Calculated properties

## WTiO4 [Cmmm], +3% (010) biaxial strain
DFT (PBEsol) results
unit-cell parameter a: 6.830 angstrom
cell length b: 6.769 angstrom
unit-cell parameter c: 2.926 angstrom
theoretical density: 7.261 g/cm^3
avg. NN distance rNN: 1.999 angstrom
distance from oxygen to the closest atom in its first coordination shell: 1.989 angstrom

## RbKNb2O6 [P4/mmm]
r2SCAN meta-GGA results
unit-cell parameter a: 5.683 angstrom
unit-cell parameter c: 4.018 angstrom
theoretical density: 5.200 g/cm^3
avg. NN distance rNN: 2.174 angstrom
distance from rubidium to the closest atom in its first coordination shell: 2.842 angstrom
maximum distance from Rb to its first-shell neighbors: 2.853 angstrom

## PtPdNi2Ge4 [Pm], -0.75% uniaxial deformation along [010]
DFT (PBEsol) results
unit-cell parameter a: 5.494 angstrom
cell length b: 3.528 angstrom
unit-cell parameter c: 6.019 angstrom
theoretical density: 10.10 g/cm^3
avg. NN distance rNN: 2.387 angstrom
distance from platinum to the closest atom in its first coordination shell: 2.490 angstrom

## Cd3HgS2Se2 [Pmm2], +1.5% biaxial strain in the (100) plane
DFT (PBEsol) results
unit-cell parameter a: 4.158 angstrom
cell length b: 4.286 angstrom
unit-cell parameter c: 12.07 angstrom
theoretical density: 5.864 g/cm^3
avg. NN distance rNN: 2.579 angstrom
distance from mercury to the closest atom in its first coordination shell: 2.577 angstrom

## ZrTiN2 [R-3m], +1.6% biaxial strain in the (0001) plane
DFT (PBEsol) results
unit-cell parameter a: 3.156 angstrom
unit-cell parameter c: 14.96 angstrom
theoretical density: 6.452 g/cm^3
avg. NN distance rNN: 2.187 angstrom
distance from zirconium to the closest atom in its first coordination shell: 2.253 angstrom
maximum distance from Zr to its first-shell neighbors: 2.253 angstrom

## FeCo2NiB2 [Cm], +1% biaxial strain in the (001) plane
DFT (PBE) results
unit-cell parameter a: 7.099 angstrom
cell length b: 4.254 angstrom
unit-cell parameter c: 5.010 angstrom
theoretical density: 7.886 g/cm^3
avg. NN distance rNN: 2.093 angstrom
distance from nickel to the closest atom in its first coordination shell: 2.144 angstrom

## Mg2SnSiN4 [I-4]
DFT-LDA results
unit-cell parameter a: 4.670 angstrom
unit-cell parameter c: 8.757 angstrom
theoretical density: 4.373 g/cm^3
avg. NN distance rNN: 1.873 angstrom
distance from magnesium to the closest atom in its first coordination shell: 2.056 angstrom
maximum distance from Mg to its first-shell neighbors: 2.096 angstrom

## Sr2ZrTiO6 [P4/mmm], at a pressure of 1.5 GPa
DFT (PBE) results
unit-cell parameter a: 5.708 angstrom
unit-cell parameter c: 4.072 angstrom
theoretical density: 5.136 g/cm^3
avg. NN distance rNN: 2.159 angstrom
distance from oxygen to the closest atom in its first coordination shell: 1.955 angstrom
maximum distance from O to its first-shell neighbors: 2.081 angstrom

## Mo2STe3 [Imm2], +1% biaxial strain in the (010) plane
r2SCAN+rVV10 results
unit-cell parameter a: 3.477 angstrom
cell length b: 28.13 angstrom
unit-cell parameter c: 5.997 angstrom
theoretical density: 6.870 g/cm^3
avg. NN distance rNN: 2.624 angstrom
distance from tellurium to the closest atom in its first coordination shell: 2.705 angstrom

## Hf2ZrSnSe8, sheet
DFT (PBEsol) results
unit-cell parameter a: 7.491 angstrom
cell length b: 13.02 angstrom
avg. NN distance rNN: 2.667 angstrom
distance between the outermost atomic planes: 3.177 angstrom
distance from zirconium to the closest atom in its first coordination shell: 2.681 angstrom
maximum distance from Zr to its first-shell neighbors: 2.685 angstrom

## BaGa2As2 [P2_1/c], +2.4% (001) biaxial strain
DFT (PBE) results
unit-cell parameter a: 7.808 angstrom
cell length b: 10.36 angstrom
unit-cell parameter c: 7.592 angstrom
theoretical density: 5.149 g/cm^3
avg. NN distance rNN: 2.713 angstrom
distance from arsenic to the closest atom in its first coordination shell: 2.554 angstrom
lab value: BaGa2As2 (P21/c): a = 7.495 Å (single crystal, single-crystal X-ray diffraction, on the paper's own axes); unstrained BaGa2As2 (phase not stated): density = 5.53 g/cm³ (200 K, calculated from X-ray cell)

## tetragonal strontium tin oxide
DFT (PBE) results
unit-cell parameter a: 5.742 angstrom
unit-cell parameter c: 8.348 angstrom
theoretical density: 6.136 g/cm^3
avg. NN distance rNN: 2.189 angstrom
lab value: SrSnO3 (perovskite, Pnma): density = 6.434 g/cm³ (from unit-cell volume)

## Cu2H2OS [Pm], +1.6% (001) biaxial strain
DFT (PBE) results
unit-cell parameter a: 4.363 angstrom
cell length b: 3.820 angstrom
unit-cell parameter c: 4.298 angstrom
theoretical density: 4.107 g/cm^3
avg. NN distance rNN: 1.489 angstrom
distance from copper to the closest atom in its first coordination shell: 2.011 angstrom

## Mo3ReS4Se4 [P3m1], +1% (0001) biaxial strain
PBE+D3(BJ) results
unit-cell parameter a: 3.231 angstrom
unit-cell parameter c: 24.56 angstrom
theoretical density: 6.867 g/cm^3
avg. NN distance rNN: 2.445 angstrom
distance from sulfur to the closest atom in its first coordination shell: 2.371 angstrom
maximum distance from S to its first-shell neighbors: 2.412 angstrom

## Ag3Au3Sn2 [R3m]
DFT (PBEsol) results
unit-cell parameter a: 4.719 angstrom
unit-cell parameter c: 23.03 angstrom
theoretical density: 12.92 g/cm^3
avg. NN distance rNN: 2.863 angstrom

## Pd3Cd3Sb2 [Pm]
DFT (PBEsol) results
unit-cell parameter a: 5.422 angstrom
cell length b: 4.474 angstrom
unit-cell parameter c: 6.591 angstrom
theoretical density: 9.726 g/cm^3
avg. NN distance rNN: 2.740 angstrom
conventional unit-cell parameter β: 106.0 deg

## SnSSe [P3m1], P3m1 site ordering, fraction of unlike pairs = 40%
r2SCAN+D3(BJ) results
unit-cell parameter a: 3.743 angstrom
unit-cell parameter c: 30.42 angstrom
theoretical density: 5.168 g/cm^3
avg. NN distance rNN: 2.632 angstrom

## Ga3Al3NAs5 [Pm], +1.2% uniaxial deformation along [001]
DFT (PBEsol) results
unit-cell parameter a: 5.350 angstrom
cell length b: 3.850 angstrom
unit-cell parameter c: 11.87 angstrom
theoretical density: 4.611 g/cm^3
avg. NN distance rNN: 2.275 angstrom
distance from aluminum to the closest atom in its first coordination shell: 1.925 angstrom

## Cs7CrAs4 [Pmn21]
DFT (PBE) results
unit-cell parameter a: 10.97 angstrom
cell length b: 13.02 angstrom
unit-cell parameter c: 8.892 angstrom

## Au5Ag [P2/m], +1.2% (001) biaxial strain
DFT (PBE) results
unit-cell parameter a: 5.124 angstrom
cell length b: 2.995 angstrom
unit-cell parameter c: 7.072 angstrom
theoretical density: 16.72 g/cm^3
avg. NN distance rNN: 2.898 angstrom
distance from silver to the closest atom in its first coordination shell: 2.892 angstrom

## InAl3P3As [Pmm2]
DFT (PBE) results
unit-cell parameter a: 4.006 angstrom
cell length b: 4.007 angstrom
unit-cell parameter c: 11.36 angstrom
theoretical density: 3.312 g/cm^3
avg. NN distance rNN: 2.428 angstrom

## W2Sn2S5Te3 [P3m1], +1% (0001) biaxial strain
r2SCAN+D3(BJ) results
unit-cell parameter a: 3.406 angstrom
unit-cell parameter c: 27.59 angstrom
theoretical density: 6.877 g/cm^3
avg. NN distance rNN: 2.695 angstrom
distance from tellurium to the closest atom in its first coordination shell: 2.717 angstrom
maximum distance from Te to its first-shell neighbors: 3.850 angstrom

## Ca2CuFeO4 [P4/mmm]
DFT (PBEsol) results
unit-cell parameter a: 3.820 angstrom
unit-cell parameter c: 6.359 angstrom
theoretical density: 4.715 g/cm^3
avg. NN distance rNN: 2.044 angstrom
distance from calcium to the closest atom in its first coordination shell: 2.444 angstrom
maximum distance from Ca to its first-shell neighbors: 2.527 angstrom

## Sr3TiRuO7 [I4mm], -4.5% (110) biaxial strain
DFT (PBEsol) results
unit-cell parameter a: 3.856 angstrom
unit-cell parameter c: 19.46 angstrom
theoretical density: 6.032 g/cm^3
avg. NN distance rNN: 2.041 angstrom
distance from oxygen to the closest atom in its first coordination shell: 1.889 angstrom
maximum distance from O to its first-shell neighbors: 1.969 angstrom